Task: estimate the PBE result for Li₂ClI(112̄0) surface [R3̄m, rhombohedral] (10.0 Å thick layer).
Answer: E_vac − E_VBM 5.77 eV

Task: estimate the r2SCAN result for SrHf₅ [P2/m, monoclinic].
Answer: V/N 25.2 Å^3/atom

Task: estimate the PBEsol result for a H substitutional on O (next to 1 Mo) in WMoO₆ [P4mm, tetragonal] (1/24 substitution) (remark: doubtful).
Answer: net spin magnetic moment per cell 0.474 μ_B and largest atomic spin magnetic moment 0.093 μ_B

Task: estimate the PET-OMAD-S (machine-learned potential) result for Ti₂Nb₅(110) surface [C2/m, monoclinic] (4.5 Å thick layer).
Answer: surface energy σ 2.16 J/m2

Q: What does PBEsol give for Ba2CaReS6 [I4/m] (remark: doubtful: the average over energy may be far from the value at the Fermi level itself, and can even change the other way)?
A: The mean density of states in a window of roughly ±0.4 eV centred on E_F is 0.507 states/eV per atom.

Task: estimate the PBE+D3(BJ) result for NbOI₂ (niobium oxydiiodide) [P1, triclinic].
Answer: a 3.891 Å, b 7.512 Å and cell parameter along the c axis 7.824 Å

Q: What does PBE give for the (10-10) surface of HfZrC2 [R-3m] (4.8 Å film)?
A: The E_vac − E_F is 3.88 eV.

Task: estimate the LDA result for Cu substituting for Mn in Mn2AgAl [P4/mmm] (25% Cu) (remark: not the ground state).
Answer: mean density of states in a window of roughly ±0.4 eV centred on E_F 0.808 states/eV per atom, spin polarization P close to the Fermi level -38.38 %, net spin magnetic moment per cell 7.941 μ_B and largest atomic spin magnetic moment 2.789 μ_B

Q: What does PBEsol give for monoclinic zirconium(IV) oxide?
A: The V/N is 11.6 Å^3/atom.
Experimentally, it has a volume of 11.88 Å³/atom (diffraction).

Q: What does rev-vdW-DF2 give for Cu₂GaAl₂ [P3m1, trigonal]?
A: The mean density of states in a window of roughly ±0.2 eV centred on E_F is 0.320 states/eV per atom.

Q: What does PBE give for a (100) thin film of Pd₂InSb (about 8 Å thick, orientation given in the ordered crystal's axes, with tin in place of the outermost indium)?
A: The E_vac − E_F is 4.37 eV.

Q: What does PBEsol give for Fe substituting for Co in NbMoCo4 [F-43m] (25% Fe)?
A: The a is 6.628 Å, the doped-site bond distance d_avg, averaged over the 6 nearest neighbours is 2.329 Å and the relative change in mean atomic volume is 1.446 %.

Q: What does revPBE give for PdNiSi₂(100) surface [Pmn2₁, orthorhombic] (8.5 Å thick layer) (remark: doubtful: it includes the strain energy of another functional's geometry)?
A: The surface energy σ is 1.56 J/m2.

Task: estimate the MACE-MPA-0 (machine-learned potential) result for ScAlO₃ (scandium orthoaluminate) [R3c, rhombohedral].
Answer: bulk modulus B_0 180 GPa
In the lab, ScAlO3 (orthorhombic perovskite, Pnma) shows a bulk modulus of 218 GPa (298 K).

Task: estimate the PBE result for VMo₃Co₄Si₄ [P4̄3m, cubic].
Answer: formation enthalpy -0.28 eV atom⁻¹

Q: What does Tersoff (force field) give for a neutral lattice vacancy in C (carbon) [Fd3̄m, cubic] (54-atom supercell, referenced to the pure elements)?
A: The ΔE_f is 2.61 eV.
Experiment gives C (graphite, P63/mmc) a vacancy formation energy of 7 eV (for C).